First-principles data

Experiment gives SrCoO3 (Pm-3m) a volume of 11.23 Å³/atom (diffraction). With r2SCAN+U, we obtain for cubic perovskite strontium cobaltite a volume per atom of 11.2 Å3/atom.
With hybrid DFT (HSE06), we obtain for triclinic Be5Zn7Si6O24 (space group P1) a volume per atom of 10.8 Å3/atom.